C24H20ClNO2S2 (P-1): theory against experiment

### Volume
| source | value | notes |
|---|---|---|
| rVV10 | 10.49 Å³/atom | calculated |
| expt. | 10.91 Å³/atom | 150 K, diffraction |